Calculated properties

* orthorhombic Hf2LuNO4 in Cmcm: HSE06 theoretical minimum direct energy gap 5.57 eV, theoretical band gap with SOC 5.20 eV, ρ 8.82 g/cm^3, formation energy with respect to competing phases 29 meV per atom
* trigonal BaBi3Na2O13Tc in P-3: HSE06 theoretical minimum direct energy gap 2.72 eV, theoretical band gap with SOC 2.70 eV
* hexagonal ordered WTe0.5Se1.5 in P63/mmc: HSE06 theoretical minimum direct energy gap 1.56 eV
* monoclinic ordered CuW0.5Mo0.5O4 in C2/m: HSE06 theoretical minimum direct energy gap 3.49 eV
* monoclinic Al5LiSb4Te2 in C2: HSE06 theoretical minimum direct energy gap 1.92 eV, theoretical band gap with SOC 1.69 eV
* rhombohedral STe2Y2 in R-3m: HSE06+D3 theoretical minimum direct energy gap 1.44 eV, theoretical band gap with SOC 0.54 eV, ρ 5.44 g/cm^3, formation energy with respect to competing phases 174 meV per atom
* Sr8Zn4Ta3SbO20F4 in P1: HSE06 theoretical minimum direct energy gap 5.36 eV
* chalcopyrite GeSb2Zn in I-42d: HSEsol theoretical minimum direct energy gap 0.61 eV, ρ 5.71 g/cm^3, formation energy with respect to competing phases 18 meV per atom
* rhombohedral As4HgIn4Se in R3m: HSE06 theoretical minimum direct energy gap 0.30 eV, theoretical band gap with SOC 0.17 eV
* cubic Al2B3O12Y3 in Ia-3d: HSE06 theoretical minimum direct energy gap 4.62 eV
* tetragonal N2NaTa in P41212: HSE06 theoretical minimum direct energy gap 3.31 eV
* Ga3AlN4 in Amm2: HSE06 theoretical minimum direct energy gap 3.55 eV, ρ 5.22 g/cm^3, formation energy with respect to competing phases 52 meV per atom [experiment: Ga3AlN4 (alloy, P63mc): band gap 3.95 eV (film, 106 nm, 300 K, spectroscopic ellipsometry)]
* tetragonal Be4MgSe5 in I-4: HSE06 theoretical minimum direct energy gap 4.07 eV, theoretical band gap with SOC 3.49 eV
* Ag2CuPS4 in I-42m: HSE06 theoretical minimum direct energy gap 2.32 eV, theoretical band gap with SOC 2.02 eV, ρ 4.45 g/cm^3, formation energy with respect to competing phases 46 meV per atom
* monoclinic F8S in C2/c: HSE06 theoretical minimum direct energy gap 6.36 eV
* Hf4As8O27 in P1: HSE06 theoretical minimum direct energy gap 4.27 eV, theoretical band gap with SOC 4.27 eV
* tetragonal ordered Sn0.25Ge0.25Si0.5 in I-42d: HSE06 theoretical minimum direct energy gap 1.21 eV
* Bi2SeS2 in R-3m: HSE06+D3 theoretical minimum direct energy gap 1.23 eV, theoretical band gap with SOC 0.46 eV, ρ 7.23 g/cm^3, formation energy with respect to competing phases 52 meV per atom
* tetragonal AgCd2GaTe4 in I-42m: HSE06 theoretical minimum direct energy gap 1.41 eV
* triclinic ordered CsSbTe0.25SeS0.75 in P-1: HSE06 theoretical minimum direct energy gap 2.23 eV, theoretical band gap with SOC 2.12 eV
* K2BeSiS4 in C2: HSE06 theoretical minimum direct energy gap 4.60 eV
* LaNb3W3MoS14 in P-6: HSE06 theoretical minimum direct energy gap 1.97 eV, theoretical band gap with SOC 1.56 eV
* triclinic Cs2F4O3W in P-1: HSE06 theoretical minimum direct energy gap 5.09 eV, theoretical band gap with SOC 4.95 eV
* orthorhombic BaO9Si4 in Ama2: HSE06 theoretical minimum direct energy gap 6.74 eV, ρ 3.10 g/cm^3, formation energy with respect to competing phases 20 meV per atom
* hexagonal CaIn2P2 in P63/mmc: HSE06+D3 theoretical minimum direct energy gap 1.58 eV, theoretical band gap with SOC 1.27 eV, ρ 4.67 g/cm^3, formation energy with respect to competing phases -54 meV per atom
* monoclinic CuLiO2 in C2/m: r2SCAN theoretical minimum direct energy gap 1.13 eV
* rhombohedral LiO6TaTe in R3: HSE06 theoretical minimum direct energy gap 4.47 eV, theoretical band gap with SOC 4.23 eV
* LiPtRhO4 in P21/m: r2SCAN theoretical minimum direct energy gap 0.98 eV
* triclinic CsSnTe2 in P-1: HSE06 theoretical minimum direct energy gap 1.69 eV
* tetragonal CsHf2N3 in I4/mmm: HSE06 theoretical minimum direct energy gap 2.21 eV
* triclinic Cu3Mg16O19 in P1: r2SCAN+U theoretical minimum direct energy gap 1.55 eV
* tetragonal NiO10Si4Sr in P4/ncc: HSE06 theoretical minimum direct energy gap 4.07 eV, ρ 3.20 g/cm^3